NaLi₂WO₃F₃ [R3] was studied in r2SCAN, where its computed E_gap equals 5.2 eV. Within MN12-SX, MgCd2S2Se [Imm2] (at 3 GPa) is found to have a computed direct band gap of 2.472 eV. MgZnO₂ [I4₁/amd] was studied in r2SCAN, where its cell volume per atom equals 10 Å^3/atom. Ga₄N₃P [I4̄2m] was studied in LDA, where its computed E_gap equals 0.8 eV. Within N12, BaCa2S3 [Immm] is found to have an E_f of -1.9 eV atom⁻¹. Rb₄SSe [P4/mmm] (+0.5% biaxial strain parallel to (001)) was studied in GAM, where its static relative permittivity equals 6. Within rVV10, SnSTe [P6₃mc] ([11̄00] axis strained uniaxially by +1%) (remark: without LO-TO splitting) is found to have a highest optical phonon frequency at Γ of 247 1/cm. Cd₃Se₂Te [P3m1] was studied in PBEsol (remark: without LO-TO splitting), where its highest optical phonon frequency at Γ equals 190 1/cm. MgZnCd₂Te₄ [Amm2] was studied in r2SCAN, where its ε_∞ (isotropic average) equals 6.899 and its isotropically averaged refractive index n(λ → ∞) equals 2.627. In₂Al₃As₂Sb₃ [R3m] was studied in SevenNet-0 (machine-learned potential), where its min. optical phonon freq. at Γ (imag. as negative) equals 28.48 1/cm. K2SF4Cl2 [I4/m] was studied in r2SCAN, where its E_f equals -1.9 eV atom⁻¹. Within PBEsol, Pb₄HgSTe₄ [R3̄m] is found to have an E_f of -0.3 eV atom⁻¹. Mg₅OTe₄ [I4̄m2] was studied in r2SCAN (remark: doubtful), where its hole effective mass m_h* harmonically averaged over directions equals 0.655 m0. Within r2SCAN, TiSi₄C₅ [I4̄] is found to have a bulk elastic modulus of 212 GPa. As measured, Ni0.5Pt0.5 (alloy, Fm-3m) has an ordered moment of 0.28 μB (for Ni, magnetic diffuse neutron scattering). CuAu-type NiPt was studied in AM05, where its electronic density of states near the Fermi level (within about 0.2 eV) equals 1.588 states/eV per atom, its mean Fermi speed equals 3.188 10⁵ m/s, its degree of spin polarisation around E_F equals -46.59 % and its largest single-site spin moment (m_max) equals 0.707 μ_B. BaSrMg₄Ag₆ [P6/mmm] was studied in HSE06, where its cell volume per atom equals 24 Å^3/atom. Within optB88-vdW, AgPt₅ [P4/mmm] is found to have a cell volume per atom of 16 Å^3/atom. In experiments on BaO (Fm-3m), the smallest direct gap is 3.98 eV (NaCl type, single crystal, 2 K, direct gap at X point). Within HSE06, rock-salt BaO [Fm-3m] is found to have a computed direct band gap of 3.276 eV. CaFeRuGe₂ [I4̄m2] was studied in optB86b-vdW, where its E_f equals -0.4 eV atom⁻¹. Ti₃PtZn₂ [P4mm] was studied in HSE03, where its electronic density of states near the Fermi level (within about 0.2 eV) equals 0.412 states/eV per atom. InVO2 [R-3m] was studied in HSE06, where its E_f equals -2.0 eV atom⁻¹. Pt2B [P63/mmc] was studied in optPBE-vdW, where its cell volume per atom equals 13 Å^3/atom. Cs₂HgI [Cmcm] was studied in HISS (remark: doubtful), where its electronic density of states near the Fermi level (within about 0.2 eV) equals 0.427 states/eV per atom. TaMo7 [I4/mmm] was studied in optB88-vdW, where its electronic density of states near the Fermi level (within about 0.2 eV) equals 0.583 states/eV per atom.